Simulation summary

With GGA-PBEsol, we obtain for zinc-blende aluminum nitride a theoretical electronic band gap of 3.18 eV. Measurements on it find a band gap of 5.34 eV (zinc blende, indirect).
With HSE06+D3(BJ), we obtain for 3R-MoSSe (+1.5% biaxial strain in the (0001) plane) a theoretical electronic band gap of 1.08 eV. In experiments on MoSSe (P3m1), the band gap is 1.96 eV (film, 1 layer, 13 K, scanning tunnelling spectroscopy).
With HSE12s, we obtain for LiZrRhSi (F$\bar{4}$3m) a theoretical electronic band gap of 2.08 eV.
With DFT-LDA, we obtain for RbKSr2Sb2 (P4mm) a theoretical electronic band gap of 0.96 eV.
Calculations on Ba$_2$Ca$_2$P$_2$O (I4/mmm) (on the lattice of Ba2Sr2P2O) with HSE yield a theoretical electronic band gap of 1.38 eV.
With MS1, we obtain for CsLi$_2$BiBr$_6$ (R$\bar{3}$) (-1% biaxial strain in the (10-10) plane) a theoretical electronic band gap of 3.68 eV.
Calculations on Cu3VS3Se (R3m) (+0.75% uniaxial strain along [11-20]) with vdW-DF3-opt2 yield a theoretical electronic band gap of 0.94 eV.
Calculations on Zr3CuAl3Sn2 (P-62m) with HSE yield a theoretical electronic band gap of 0.00 eV.
Calculations on LaAuZn$_2$Ge (I4mm) with HISS yield a theoretical electronic band gap of 0.00 eV.
Calculations on InAlB$_2$N$_4$ (Pmm2) with GW (G₀W₀@r2SCAN) yield a theoretical electronic band gap of 3.58 eV.
With HSE, we obtain for Ta$_2$Rh$_3$Au (Pm) a theoretical electronic band gap of 0.00 eV.
With DD-RSH-CAM, we obtain for Sr$_2$SSe (R$\bar{3}$m) a theoretical electronic band gap of 3.77 eV.
Calculations on Sr$_2$SeF$_2$ (I4/mmm) (on the lattice of Ba2SeF2) with ωB97X yield a theoretical electronic band gap of 6.98 eV.
With LAK, we obtain for MgCdS2 (P-4m2) a theoretical electronic band gap of 2.88 eV.
With HSE, we obtain for MgZrRuRh (P4mm) a theoretical electronic band gap of 0.00 eV.
Calculations on TbAgTe2 (P-421m) with HSEsol (remark: doubtful: the cells may be in different spin or electronic states, so their differences needn't come from the stated change) yield a theoretical electronic band gap of 1.50 eV.